First-principles data

Mg₂AgInSe₄ (space group No. 121), (100)-plane biaxial strain: +0.75%
functional: EV93
mean electronic dielectric constant ε∞: 5.487
directionally averaged long-wavelength refractive index: 2.342

BaPBiO₆ (space group No. 149), lattice fixed to that of BaVBiO₆
functional: PBEsol
remark: doubtful
mean electronic dielectric constant ε∞: 5.152
directionally averaged long-wavelength refractive index: 2.270

BaAuO₂ (space group No. 12)
functional: r2SCAN
mean electronic dielectric constant ε∞: 5.427
directionally averaged long-wavelength refractive index: 2.329

NaCl-type TlI
functional: SOGGA
mean electronic dielectric constant ε∞: 6.816
directionally averaged long-wavelength refractive index: 2.611
birefringence Δn (ne − no): 0.000
expt.: TlI (Cmcm): electronic permittivity 7.7 (square of refractive index, labelled sodium D line); TlI (β): refractive index 2.78 (at 750 nm)

KLaSSe (space group No. 160)
functional: PBEsol
mean electronic dielectric constant ε∞: 5.166
directionally averaged long-wavelength refractive index: 2.273
birefringence Δn (ne − no): -0.335

TiSi2C3 (space group P3m1)
functional: PBEsol
remark: doubtful
mean electronic dielectric constant ε∞: 12.01
directionally averaged long-wavelength refractive index: 3.466

In₂SnSe₅ (space group No. 1)
functional: PBEsol
remark: doubtful
mean electronic dielectric constant ε∞: 8.227
directionally averaged long-wavelength refractive index: 2.868

ZnGa₄P₄S (space group No. 160), (112̄0)-plane biaxial strain: +1.5%
functional: r2SCAN+D3(BJ)-ATM
mean electronic dielectric constant ε∞: 8.635
directionally averaged long-wavelength refractive index: 2.939

Na₂AgP (space group No. 63)
functional: PBEsol
remark: doubtful
mean electronic dielectric constant ε∞: 10.75
mean phonon thermal conductivity κph at a temperature of 300 K: 1.728 W/(m K)
mean phonon thermal conductivity κph at room temperature, excluding phonon-isotope scattering: 1.730 W/(m K)
directionally averaged long-wavelength refractive index: 3.278

ordered Rb₀.₅Li₀.₅I (space group No. 63)
functional: PBEsol
mean electronic dielectric constant ε∞: 3.179
directionally averaged long-wavelength refractive index: 1.783

ZnScGaSe₃Te (space group No. 1)
functional: PBEsol
mean electronic dielectric constant ε∞: 7.825
directionally averaged long-wavelength refractive index: 2.797

ordered Mg₀.₅Cd₀.₅O (space group No. 160), P = 8 GPa
functional: r2SCAN+D3(BJ)
remark: doubtful
mean electronic dielectric constant ε∞: 3.946
directionally averaged long-wavelength refractive index: 1.986

Hf₂PtNiGe₂ (space group No. 115)
functional: PBEsol
remark: doubtful
mean electronic dielectric constant ε∞: 18.35
directionally averaged long-wavelength refractive index: 4.284

ordered Sr₀.₂₅Ca₀.₇₅O (space group No. 221)
functional: PBEsol
mean electronic dielectric constant ε∞: 3.869
directionally averaged long-wavelength refractive index: 1.967
birefringence Δn (ne − no): 0.000

K₆F₄BrCl (space group No. 12)
functional: r2SCAN
mean electronic dielectric constant ε∞: 2.089
directionally averaged long-wavelength refractive index: 1.446

K₆OTe₂ (space group No. 225)
functional: N12
remark: doubtful
mean electronic dielectric constant ε∞: 4.245
directionally averaged long-wavelength refractive index: 2.060

K₂NaH₂F (space group No. 8)
functional: r2SCAN+D3(BJ)
mean electronic dielectric constant ε∞: 2.423
directionally averaged long-wavelength refractive index: 1.556

SrTiF₆ (space group No. 148)
functional: AM05
mean electronic dielectric constant ε∞: 2.058
directionally averaged long-wavelength refractive index: 1.435
birefringence Δn (ne − no): 0.000

KAlSeS (space group No. 5)
functional: PBEsol
mean electronic dielectric constant ε∞: 3.434
directionally averaged long-wavelength refractive index: 1.853

SrSnN₂ (space group No. 122)
functional: r2SCAN
mean electronic dielectric constant ε∞: 5.849
directionally averaged long-wavelength refractive index: 2.418

moganite (SiO₂)
functional: PBEsol
mean electronic dielectric constant ε∞: 2.464
directionally averaged long-wavelength refractive index: 1.570
expt.: SiO2 (cristobalite): refractive index 1.487 (at 589 nm); SiO2 (α-quartz, P3121): electronic permittivity 2.4

15R-ZnS
functional: r2SCAN+D3(BJ)
mean electronic dielectric constant ε∞: 5.391
directionally averaged long-wavelength refractive index: 2.322
birefringence Δn (ne − no): 0.019
expt.: ZnS (phase not stated): electronic permittivity 5.07 (300 K), refractive index 2.35 (nominal, over 0.4-20 um); ZnS (wurtzite, P63mc): size of the birefringence 0.02

CsKWO2F4 (space group Cm)
functional: r2SCAN
mean electronic dielectric constant ε∞: 2.445
directionally averaged long-wavelength refractive index: 1.563

beta-Si₃N₄, strained +3.38% in shear between [0001] and [11̄00]
functional: r2SCAN+D3(BJ)
mean electronic dielectric constant ε∞: 4.010
directionally averaged long-wavelength refractive index: 2.002
expt.: unstrained Si3N4 (P63/m): electronic permittivity 4; unstrained Si3N4 (β, P63/m): refractive index 2.05 (at 589 nm, least principal value)

zinc-blende AlP (space group F-43m)
functional: PBEsol
mean electronic dielectric constant ε∞: 8.305
mean phonon thermal conductivity κph at a temperature of 300 K: 82.68 W/(m K)
mean phonon thermal conductivity κph at room temperature, excluding phonon-isotope scattering: 82.68 W/(m K)
directionally averaged long-wavelength refractive index: 2.882
birefringence Δn (ne − no): 0.000
expt.: electronic permittivity 7.54, thermal conductivity 92 W/(m K) (cubic), refractive index 3 (zincblende, 298 K)

Na₂GeBr₂Cl₂ (space group No. 65)
functional: AM05
remark: doubtful
mean electronic dielectric constant ε∞: 3.491
directionally averaged long-wavelength refractive index: 1.868

Pb3CdSe4 (space group C2/m), -2.25% biaxial strain in the (010) plane
functional: PBEsol
remark: doubtful
mean electronic dielectric constant ε∞: 20.02
directionally averaged long-wavelength refractive index: 4.474

CsK₂Cu₃As₂ (space group No. 166), P = 4 GPa
functional: r2SCAN
remark: doubtful
mean electronic dielectric constant ε∞: 8.010
directionally averaged long-wavelength refractive index: 2.830

CaAgI₂Br (space group No. 5)
functional: r2SCAN
mean electronic dielectric constant ε∞: 4.161
directionally averaged long-wavelength refractive index: 2.040

Ba₂Sr₂AsSbI₂ (space group No. 10)
functional: PBEsol
remark: doubtful
mean electronic dielectric constant ε∞: 6.723
directionally averaged long-wavelength refractive index: 2.593

Sr3Y2O6 (space group I4/mmm), on the lattice of Sr3Sc2O6
functional: r2SCAN+D3(BJ)-ATM
mean electronic dielectric constant ε∞: 3.743
directionally averaged long-wavelength refractive index: 1.935
birefringence Δn (ne − no): 0.019

In₇P₅As₂ (space group No. 160)
functional: r2SCAN
remark: doubtful
mean electronic dielectric constant ε∞: 10.59
directionally averaged long-wavelength refractive index: 3.255